{"compound": "ScLuB₂O₆", "space_group": "R3̄, no. 148", "system": "+1% uniaxial deformation along [0001]", "method": "HSE06 hybrid DFT", "theoretical direct band gap [eV]": 6.568, "elastic strain energy [meV atom⁻¹]": 0.470, "σ (uniaxial, tension positive) [GPa]": 1.417}
{"compound": "ilmenite-type MgGeO₃", "space_group": "R3̄, no. 148", "system": "-3% strain along [0001], no Poisson relaxation", "method": "HSE06 hybrid DFT", "theoretical direct band gap [eV]": 6.126, "measured": "unstrained MgGeO3 (Pbca): optical gap 5.68 eV (polycrystal, 295 K, diffuse reflectance)"}
{"compound": "ScAlN2", "space_group": "P-4m2", "method": "r2SCANh", "theoretical direct band gap [eV]": 4.107}
{"compound": "In₄AlP₄Bi", "space_group": "Imm2, no. 44", "method": "HSE06 hybrid DFT", "remark": "doubtful", "theoretical direct band gap [eV]": 0.338}
{"compound": "Pb₂H₂O₂ClBr", "space_group": "P3m1, no. 156", "method": "DSH", "theoretical direct band gap [eV]": 5.101}
{"compound": "Zn₂Cd₂MgTe₅", "space_group": "R3m, no. 160", "method": "evGW0@r2SCAN", "theoretical direct band gap [eV]": 2.001}
{"compound": "2H delafossite AlAgO₂", "system": "+3% uniaxial deformation along [0001]", "method": "HISS", "theoretical direct band gap [eV]": 4.321}
{"compound": "CSe", "space_group": "Pnma", "system": "at 1 GPa", "method": "HSE06+D3", "theoretical direct band gap [eV]": 3.596}
{"compound": "Ca2CdSe2F2", "space_group": "P-4m2", "method": "DD-r2SCANH", "theoretical direct band gap [eV]": 3.825}
{"compound": "GaIn₃Se₃S", "space_group": "R3m, no. 160", "system": "under an applied pressure of 2 GPa", "method": "B3PW91", "theoretical direct band gap [eV]": 1.496}
{"compound": "BSiPN₄", "space_group": "R3, no. 146", "method": "DD-RSH-CAM", "theoretical direct band gap [eV]": 7.511}
{"compound": "SnLi₂N₂", "space_group": "P3̄m1, no. 164", "method": "QSGW", "theoretical direct band gap [eV]": 4.030}
{"compound": "ZrS₃", "space_group": "P2₁/m, no. 11", "system": "+2.25% uniaxial deformation along [100]", "method": "LC-ωPBE", "theoretical direct band gap [eV]": 6.893, "measured": "unstrained ZrS3 (ZrSe3 type, P21/m): smallest direct gap 2.57 eV (single crystal, E perpendicular to b, optical absorption)"}
{"compound": "Ir₂ZrHfAs₂", "space_group": "P4̄m2, no. 115", "method": "revPBE0", "theoretical direct band gap [eV]": 1.306}
{"compound": "AlBN2", "space_group": "R3m", "system": "+2% biaxial strain in the (0001) plane", "method": "vdW-DF", "theoretical direct band gap [eV]": 4.322}
{"compound": "HfNH", "space_group": "F4̄3m, no. 216", "method": "revPBE0", "theoretical direct band gap [eV]": 4.049}